First-principles data

Compound, Symmetry, measured, Functional, V/N [A^3/atom]
La3Ni, Pnma, -, r2SCAN, 30.5
LiNi₂H₃, C2/c, -, r2SCAN, 6.4
Zr₂Ti₂O₇, P1̄, -, r2SCAN, 11.6
AlP₃O₉, R3̄, "AlP3O9 (P21/c): volume = 13.98 Å³/atom (296 K, diffraction)", r2SCAN+rVV10, 16.6
ScVCl₆, C2/c, -, r2SCAN+U+rVV10, 24.3
zinc-blende InSb, F-43m, volume = 34.12 Å³/atom (diffraction), r2SCAN, 35.2
PtIBr, R3̄, -, r2SCAN+D4, 30.6
U5ON3, P3m1, -, r2SCAN, 15.0